DFT results

* C2Si (space group P3m1): HSE06@PBE calculated band gap 2.2 eV
* CaO3 (space group Pmm2): SevenNet-0 (machine-learned potential) (remark: doubtful: it relaxed to a cell whose proportions differ from the given one's by over 8%) lowest optical phonon at the zone centre (negative if imaginary) -682.2 cm⁻¹
* WMo (space group Cmmm), +1.6% biaxial strain in the (100) plane: GGA-PBEsol (remark: doubtful) energy relative to the unstrained cell 13.15 meV/atom
* AuScO2 (space group P6_3/mmc): GLLB-SC electron effective mass 0.66 m_e
* Li2FeCoP2 (space group P-4m2): r²SCAN+rVV10 (remark: doubtful: the average over energy may be far from the value at the Fermi level itself, and can even change the other way) density of states within about 0.2 eV of the Fermi level 0.217 states/eV per atom
* CdZn3S2Se2 (space group R3m): GGA-PBEsol (remark: doubtful) static dielectric constant 10
* K4AgAuSbAs (space group Cm), under biaxial strain of -0.75% in the (001) plane: PET-OMAD-S (machine-learned potential) volume 31 Å³/atom
* InAlSb2 (space group P3m1): AM05 calculated smallest direct gap 0.428 eV
* beta-tellurium(VI) oxide, -4.5% equibiaxial strain in (0001), other strain components zero: GGA-PBEsol static dielectric constant 14
* K3RbNa4Te4 (space group P-43m): PBE0 calculated smallest direct gap 3.542 eV
* ZnSn3O4 (space group I4mm): MACE-MPA-0+D3(BJ) (machine-learned potential) (remark: without LO-TO splitting) highest zone-center phonon 539 cm-1
* bismuth trisulfide, two-dimensional (2D) nanosheet: LDA (VWN) hole mass (harmonic mean over directions) 1.468 m_e
* AuSb4 (space group C2/c): GGA-PBEsol density 8.575 g/cm³, mean distance to the nearest neighbour 2.800 Å, lattice constant a 6.296 Å, lattice constant b 12.16 Å, lattice constant c 6.986 Å, β of the conventional cell 97.98 °
* Ge3Si3N8 (space group Pm), under biaxial strain of -2% in the (010) plane: GGA-PBEsol volume 11 Å³/atom
* marcasite iron disulphide, under biaxial strain of +1.5% in the (001) plane: GGA-PBE lowest optical phonon at the zone centre (negative if imaginary) 197.0 cm⁻¹
* ScPt2In3 (space group R3m): PET-OMat-S (machine-learned potential) bulk modulus 89 GPa
* GaAlAsSb (space group P3m1), under biaxial strain of +1% in the (0001) plane: MACE-MPA-0+D3(BJ) (machine-learned potential) volume 26 Å³/atom
* Suzuki-type Li6CoCl8, under biaxial strain of -0.8% in the (111) plane: r²SCAN largest spin moment on one atom 2.589 μB
* GaAl2N3 (space group P3m1), uniaxially strained by +3% along [0001]: PBE+D3 (remark: doubtful) hole mass (harmonic mean over directions) 0.557 m_e
* potassium graphitide (space group Fddd): RPBE formation energy -0.1 eV/atom [experiment: formation enthalpy -32.5 kJ/mol (from graphite and excess metal)]
* CdZn2Se3 (space group P3m1): GGA-PBEsol calculated band gap 0.9 eV
* 6H-carborundum (space group P6_3mc), initial symmetry P63mc: GGA-PBE (remark: doubtful: it includes the strain energy of another functional's geometry) formation energy -0.3 eV/atom [experiment: formation enthalpy -65.2 kJ/mol, or -0.338 eV/atom (6H, 298 K)]
* KSnPBr2 (space group P-6m2): PET-MAD-S 1.6 (machine-learned potential) bulk modulus 29 GPa
* NbMo3Se2Te6 (space group Cm): DFT-LDA (remark: doubtful) density of states within about 0.4 eV of the Fermi level 0.330 states/eV per atom
* W3Co2Ni (space group P-3m1): GGA-PBE density of states within about 0.2 eV of the Fermi level 0.948 states/eV per atom
* TiO2 (space group Pnma): DFT-LDA calculated band gap 3.0 eV [experiment: TiO2 (anatase, I41/amd): band gap 3.2 eV]
* CuPt-ordered Ga2PAs, under biaxial strain of +1.5% in the (11-20) plane: GFN1-xTB (tight binding) volume 24 Å³/atom
* delafossite ScCuO2 (space group R-3m), shear strain of +0.75% between the [11-20] and [1-100] directions: PBE+U calculated smallest direct gap 2.642 eV [experiment: unstrained ScCuO2 (3-layer polytype, R-3m): optical gap 3.88 eV (powder, UV-vis absorption spectra)]
* Cs3CuF5 (space group P4/mbm): MACE-MPA-0 (machine-learned potential) volume 24 Å³/atom
* MgFeO2 (space group R-3m): WC magnetic moment 1.0 μB/atom
* CdAl2SnO6 (space group P-6m2): r²SCAN+rVV10 density of states within about 0.2 eV of the Fermi level 0.099 states/eV per atom
* rock-salt potassium fluoride, uniaxially strained by +1% along [111]: GGA-PBEsol energy relative to the unstrained cell 0.130 meV/atom, uniaxial stress, positive in tension 0.363 GPa